DFT results

With G0W0 with spin-orbit coupling, we obtain for Cd₃MgS₄ [#215] a theoretical band gap of 3.05 eV.

Calculations on GeSiS3 [P21/c] with TASK yield a theoretical band gap of 3.13 eV.

With DFT-HSE06, we obtain for sinoite (N₂OSi₂) a theoretical band gap of 6.61 eV.

With DFT-HSE06, we obtain for In₂SeTe [#187] a theoretical band gap of 0.70 eV.

Calculations on thiogallate-type Hg₂Se₄Sn with DFT-HSE06 yield a theoretical band gap of 1.09 eV.

With DD-r2SCANH, we obtain for chalcopyrite-type BeP₂Si a theoretical band gap of 2.01 eV.

Calculations on C₂MoY [#62] with DFT-PBEsol yield a theoretical band gap of 0.00 eV.

Calculations on LaP₂ [#9] with DFT-HSE06 yield a theoretical band gap of 1.02 eV.

Calculations on Ga₂Mg₃Se₆ [#5] with DFT-r2SCAN yield a theoretical band gap of 2.06 eV.

Calculations on (CH₉N₆)(C₂H₃O₂N₆) [#2] with HSE06+D3 yield a theoretical band gap of 4.71 eV.

With r2SCAN+rVV10, we obtain for CdC₆O₂N₁₀H₈ [#43] a theoretical band gap of 4.69 eV.

Calculations on B₄Fe₉Ir₃ [#6] with DFT-r2SCAN yield a theoretical band gap of 0.00 eV.

Calculations on Sn₂Te₃ [#148] with rev-vdW-DF2 yield a theoretical band gap of 0.00 eV.

With DFT-HSE06, we obtain for Li2CaSiO4 [I-42m] a theoretical band gap of 7.23 eV.

Calculations on Mg2HgCdSe4 [I-42m] with DD-r2SCANH with spin-orbit coupling yield a theoretical band gap of 2.33 eV.

With an optimally tuned hybrid with spin-orbit coupling, we obtain for LaOS [#64] a theoretical band gap of 3.07 eV. Experimentally, it has an optical gap of 2.56 eV (the onset of absorption within the sulphur pairs, at an unstated temperature, by diffuse reflectance, on a powder).

Calculations on wulfenite (MoO₄Pb) with G0W0 with spin-orbit coupling yield a theoretical band gap of 4.25 eV.

With DD-r2SCANH with spin-orbit coupling, we obtain for NaInW2O8 [P2/c] a theoretical band gap of 5.81 eV.

With G0W0 with spin-orbit coupling, we obtain for CdSSe₄Zn₄ [#44] a theoretical band gap of 2.47 eV.

With DFT-HSE06, we obtain for As₄BeGe₂Zn [#121] a theoretical band gap of 0.46 eV.

With DFT-HSE06, we obtain for BaCaTe₄ [#125] a theoretical band gap of 0.87 eV.

Calculations on Cs2ZnSnTe4 [I-42m] with DFT-HSE06 yield a theoretical band gap of 1.71 eV.

With DFT-HSE06, we obtain for S₃Zr [#11] a theoretical band gap of 1.99 eV. Experimentally, it has an optical gap of 2.08 eV (ZrSe3 type, single crystal, indirect exciton gap, E perpendicular to b, optical absorption).

With DFT-HSE06, we obtain for γ-Mo₄O₁₁ [#62] a theoretical band gap of 0.00 eV.